Computed values

antifluorite Li2O, +1.5% uniaxial deformation along [111] by rigid-ion Morse (force field) => volume 8.3 Å³ per atom [expt.: unstrained Li2O (Fm-3m): volume 8.18 Å³/atom (diffraction)]
monoclinic Bi3Mn6S2Se [C2/m] by SevenNet-l3i5 (machine-learned potential) => volume 18.3 Å³ per atom
monoclinic BiI6Rh [C2], -1.5% uniaxial deformation along [100] by HSE06+D3(BJ) => volume 35.7 Å³ per atom
monoclinic AgSb3Sn2 [Cc] by PET-OMat-S (machine-learned potential) => volume 35.4 Å³ per atom
tetragonal HgTe2Zn [I-42d], at a pressure of 4.5 GPa by GAM => volume 31.4 Å³ per atom
trigonal Al2Fe7 [P-3m1], (0001) plane strained biaxially by +2.4% by HSE06 hybrid DFT => volume 13.3 Å³ per atom
trigonal F6Li2Si [P-31m] by TM => volume 8.9 Å³ per atom
orthorhombic Hf3Ni2Ta [Fmm2] by SevenNet-0 (machine-learned potential) => volume 17.3 Å³ per atom
tetragonal NbRh2Zn [I4/mmm] by r2SCAN+D3(BJ)+SOC => volume 14.3 Å³ per atom
hexagonal Cl3RbV [P6_3/mmc] by MACE-MPA-0 (machine-learned potential) (remark: not the ground state) => volume 26.7 Å³ per atom [expt.: volume 25.77 Å³/atom (diffraction)]
hexagonal Cu5Pd [P-62m] by SevenNet-0 (machine-learned potential) => volume 12.4 Å³ per atom
Ca2Pd3In [R-3m] by DFT (PBEsol) => volume 19.7 Å³ per atom
Ga2O3 [Pbcn] by r2SCAN-L => volume 9.5 Å³ per atom [expt.: Ga2O3 (C2/m): volume 10.44 Å³/atom (273 K, diffraction)]
tetragonal HfSn2Ti [P4/mmm] by r2SCAN+rVV10 => volume 20.4 Å³ per atom
orthorhombic Nb [Fddd] by optB88-vdW => volume 18.4 Å³ per atom [expt.: Nb (Im-3m): volume 17.98 Å³/atom (diffraction)]
Mn2AuGe [P4/mmm] by r2SCAN meta-GGA => volume 16.1 Å³ per atom